Simulation summary

GGA-PBEsol predicts that KHS (#11) (-2.4% (001) biaxial strain) has a cell volume per atom of 21.5 A^3/atom. r²SCAN predicts that SnHf2SiO8 (#12) has a hole conductivity effective mass (directional harmonic mean) of 1.963 mₑ. GGA-PBEsol gives NbPdS2 (#187) a density ρ of 6.366 g/cm^3, a nearest-neighbor distance averaged over all atoms of 2.311 Å, an a-axis lattice constant of 3.205 Å, a lattice parameter c of 7.724 Å and an average Nb-site bond length (6 nearest neighbors) of 2.443 Å. WC predicts that Pd2AgSn (P4/mmm) has a density of states N(E) averaged over approximately EF ± 0.2 eV of 0.460 states/eV per atom. B3PW91 gives LiInS2 (R3m) a computed band gap of 2.12 eV. In the lab, LiInS2 (orthorhombic wurtzite-type (beta-NaFeO2 type), Pna21) shows a band gap of 3.57 eV (single crystal, 300 K, optical absorption edge). DFT-LDA predicts that HfSi (#216) (remark: doubtful: it includes the strain energy of another functional's geometry) has a ΔE relative to Cmcm of 1540 meV atom⁻¹. HSE predicts that BaSrCu2 (#123) (using the BaSrZn2 cell parameters) has a computed band gap of 0.00 eV. r2SCAN+D3(BJ) gives As2OS2 (#129) (remark: without LO-TO splitting) a highest optical phonon frequency at Γ of 517 cm⁻¹.